DFT results

cubic Cs$_2$ZrCl$_6$ (space group Fm$\bar{3}$m, #225)
functional: r²SCAN+rVV10
calculated band gap: 4.04 eV
experiment: Cs2ZrCl6 (Fm-3m): optical gap 4.77 eV (nanostructure, UV-visible absorption onset)